When Zr$_{5}$Sb (Cmmm) is calculated with MACE-MPA-0 (machine-learned potential) (remark: doubtful: it relaxed to a cell whose proportions differ from the given one's by over 8%), the volume per atom is 22.5 A^3/atom.
We ran optPBE-vdW on ordered Mg$_{0.2}$Hg$_{0.8}$S$_{0.2}$Te$_{0.8}$ (Imm2) and found that its volume per atom is 34.3 A^3/atom.
We ran rigid-ion Morse (force field) on ordered Sr$_{0.25}$Ca$_{0.75}$GeO$_{3}$ (Pm) (remark: doubtful) and found that its volume per atom is 10.7 A^3/atom.
We ran r2SCAN meta-GGA on TiTa$_{3}$B$_{4}$ (Pmm2) (under uniaxial strain of -1.2% in the [001] direction) and found that its volume per atom is 11.0 A^3/atom.
Experiment gives La2Zr2O7 (Fd-3m) a volume of 14.26 Å³/atom (diffraction). When La2Zr2O7 (Fd-3m) is calculated with PET-OMAD-S (machine-learned potential), the volume per atom is 14.5 A^3/atom.
When RbKCuAs (P2$_{1}$/m) is calculated with PET-OMat-S (machine-learned potential), the volume per atom is 30.3 A^3/atom.
When SnBiTe3 (R-3) is calculated with r2SCAN+D3(BJ), the volume per atom is 35.8 A^3/atom.
Experimentally, PbO2 (P42/mnm) has a volume of 13.87 Å³/atom (diffraction). We ran r2SCAN meta-GGA on PbO$_{2}$ (Pnma) and found that its volume per atom is 13.4 A^3/atom.
When ordered LaPd$_{2}$Sn$_{1.5}$Si$_{0.5}$ (P$\bar{4}$m2) is calculated with SevenNet-0 (machine-learned potential), the volume per atom is 22.1 A^3/atom.
We ran PET-OMat-S (machine-learned potential) on CuCo$_{2}$Sn$_{2}$ (Pmma) (biaxially strained by -0.8% in the (100) plane) and found that its volume per atom is 15.4 A^3/atom.
We ran r2SCAN meta-GGA on Y$_{3}$Pd$_{2}$Ga$_{7}$ (R$\bar{3}$m) and found that its volume per atom is 18.3 A^3/atom.
We ran r2SCAN+rVV10 on ordered Hg$_{0.6}$Zn$_{0.4}$S$_{0.2}$Te$_{0.8}$ (R3m) and found that its volume per atom is 30.2 A^3/atom.
When Cu$_{2}$VAlO$_{4}$ (P$\bar{3}$m1) is calculated with CHGNet 0.3.0 (machine-learned potential), the volume per atom is 10.9 A^3/atom.
In the lab, InVO4 (Cmcm) shows a volume of 13.53 Å³/atom (diffraction). When InVO$_{4}$ (I4$_{1}$/a) is calculated with PET-OMAD-S (machine-learned potential), the volume per atom is 10.9 A^3/atom.
When ScInS$_{2}$ (P6$_{3}$/mmc) is calculated with r2SCAN+rVV10+SOC, the volume per atom is 22.1 A^3/atom.
Measurements on unstrained MgSiO3 (Pbca) find a volume of 10.42 Å³/atom (diffraction). When MgSiO$_{3}$ post-perovskite (Cmcm) (biaxially strained by -2% in the (001) plane) is calculated with rigid-ion Morse (force field), the volume per atom is 8.5 A^3/atom.
When CaPtP (Pmc2$_{1}$) is calculated with DFT (PBEsol), the volume per atom is 19.3 A^3/atom.
We ran r2SCAN meta-GGA on ordered SrHf$_{0.5}$Ti$_{0.5}$O$_{3}$ (P4/mmm) and found that its volume per atom is 13.0 A^3/atom.
As measured, unstrained Y5Mo2O12 (C2/m) has a volume of 13.10 Å³/atom (diffraction). When Y$_{5}$Mo$_{2}$O$_{12}$ (C2/m) (under uniaxial strain of +3% in the [100] direction) is calculated with r2SCAN meta-GGA, the volume per atom is 13.4 A^3/atom.
We ran Stillinger-Weber (force field) on Hg2SeTe (C2) and found that its volume per atom is 30.8 A^3/atom.
We ran DFT (PBEsol) on ordered Cs$_{0.5}$Rb$_{0.5}$LaO$_{2}$ (P$\bar{6}$m2) (under uniaxial strain of -2% in the [1$\bar{1}$00] direction) and found that its volume per atom is 19.7 A^3/atom.
Measurements on Ca4TiN4 (P-1) find a volume of 15.77 Å³/atom (diffraction). We ran DFT (PBEsol) on Ca4TiN4 (P-1) and found that its volume per atom is 15.4 A^3/atom.
As measured, unstrained SrSiO3 (C2/c) has a volume of 14.92 Å³/atom (293 K, diffraction). When cubic perovskite SrSiO$_{3}$ (biaxially strained by -1.5% in the (001) plane) is calculated with r2SCAN meta-GGA, the volume per atom is 9.7 A^3/atom.
We ran r2SCAN meta-GGA on Al$_{2}$In$_{2}$NPAs$_{2}$ (Pmm2) and found that its volume per atom is 21.0 A^3/atom.
When Pt$_{6}$CuSb (I4/mmm) is calculated with DFT (PBEsol), the volume per atom is 15.3 A^3/atom.
When Ir$_{8}$Li$_{3}$CuGe$_{4}$ (I4/mmm) is calculated with r2SCAN meta-GGA, the volume per atom is 13.1 A^3/atom.
When Cs$_{2}$HfBr$_{5}$I (I4mm) is calculated with DFT (PBEsol), the volume per atom is 36.4 A^3/atom.
We ran DFT (PBEsol) on CoNiFe$_{6}$ (Cmmm) and found that its volume per atom is 10.9 A^3/atom.
We ran PET-OMat-S (machine-learned potential) on NbNi7 (Fm-3m) and found that its volume per atom is 11.6 A^3/atom.
When AgAu3Sb (C2/c) is calculated with DFT-LDA, the volume per atom is 18.1 A^3/atom.
We ran OFR2 on MgIrRuNiC (Pmmm) and found that its volume per atom is 12.4 A^3/atom.
When Sc3As2Se (P-3m1) (+1.5% uniaxial strain along [11-20]) is calculated with r2SCAN meta-GGA, the volume per atom is 20.8 A^3/atom.